Calculated properties

2H-WTe2 (No. 194), 2D slab, layer count 2; rev-vdW-DF2; theoretical VBM–CBM gap: 0.98 eV [experiment: WTe2 (1T' monolayer, Pmn21): band gap 0.06 eV (monolayer, film, doped, ARPES)]
LiGaS2 (No. 122), (110)-oriented surface, 6.0 Å thin film; HSE06@PBE; theoretical VBM–CBM gap: 3.78 eV [experiment: bulk LiGaS2 (orthorhombic Pna21): band gap 4.15 eV (single crystal, optical absorption)]
rock-salt TiN (Fm-3m), (001) surface, 6.4 Å film; revPBE; theoretical VBM–CBM gap: 0.00 eV [experiment: bulk TiN (rock-salt (B1), Fm-3m): band gap 0 eV (a metal, no gap)]
SnSi2Ge3 (No. 44), (010)-oriented surface, H-terminated 18.0 Å slab; HSE06@PBE; theoretical VBM–CBM gap: 1.05 eV
In2S3 (No. 167); DFT-r2SCAN; theoretical VBM–CBM gap: 0.84 eV [experiment: In2S3 (β, I41/amd): band gap 2.0 eV]
VCr2SeSTe4, sheet; DFT-PBEsol (remark: not the ground state); theoretical VBM–CBM gap: 0.00 eV
WSSe (P-3m1); HSE06@PBE; theoretical VBM–CBM gap: 1.31 eV [experiment: WSSe (P3m1): optical gap 1.89 eV (film, 1 layer, 4 K, reflectance contrast and photoluminescence)]
W4Mo (No. 166), (0001)-oriented surface, 18.2 Å thin film; DFT-r2SCAN; theoretical VBM–CBM gap: 0.00 eV
scacchite (MnCl2) (No. 166), 2D slab, layer count 3; LDA (VWN)+U (remark: not the ground state); theoretical VBM–CBM gap: 3.08 eV
Nb2ZrTiO8 (No. 139); DFT-PBEsol; theoretical VBM–CBM gap: 0.00 eV
HfO2 (No. 137), (100)-oriented surface, 7.1 Å thin film; DFT-PBE; theoretical VBM–CBM gap: 3.94 eV [experiment: bulk HfO2 (phase not stated): band gap 5.8 eV (approximate value)]
TiVO4 (Pmc21); DFT-PBEsol; theoretical VBM–CBM gap: 0.00 eV
Zn3CdTe4 (No. 215); DFT-r2SCAN; theoretical VBM–CBM gap: 1.67 eV
AuAlGa (No. 216); WC; theoretical VBM–CBM gap: 0.00 eV
HfVNiSi2 (No. 119), (100)-oriented surface, 5.6 Å thin film; DFT-PBEsol; theoretical VBM–CBM gap: 0.00 eV
2H-GaSb, (11-20)-oriented surface, 10.7 Å thin film; DFT (LDA); theoretical VBM–CBM gap: 0.80 eV [experiment: GaSb (P63mc): band gap 0.84 eV (nanostructure, monochromated valence EELS onset)]
Hf3Se5S (No. 157); PBE0@PBE; theoretical VBM–CBM gap: 2.04 eV
Y3In2Al2GaN8 (No. 8); PBE0@PBE; theoretical VBM–CBM gap: 3.09 eV
MgCoO2 (Pmn21); PBE0 (remark: not the ground state); theoretical VBM–CBM gap: 3.41 eV
In2GaAlAs4 (No. 8), (010)-oriented surface, 4.2 Å thin film; HSE06@PBE; theoretical VBM–CBM gap: 2.21 eV
FeSb2 (Pnnm), (010) surface, 9.6 Å film; DFT-PBE (remark: doubtful); theoretical VBM–CBM gap: 0.00 eV [experiment: bulk FeSb2 (Pnnm): band gap 0.05 eV]
β-HgS, (110)-oriented surface, 14.6 Å thin film; DFT-HSE06; theoretical VBM–CBM gap: 1.14 eV [experiment: HgS (F-43m): optical gap 0.54 eV (film, absorption edge from transmission and reflection)]
corundum-type In2O3; DFT-PBEsol; theoretical VBM–CBM gap: 1.10 eV [experiment: band gap 3.0 eV (corundum type, approximate)]
HfSiO4 (No. 31); HSE06@PBE; theoretical VBM–CBM gap: 4.88 eV [experiment: HfSiO4 (amorphous): band gap 6.0 eV]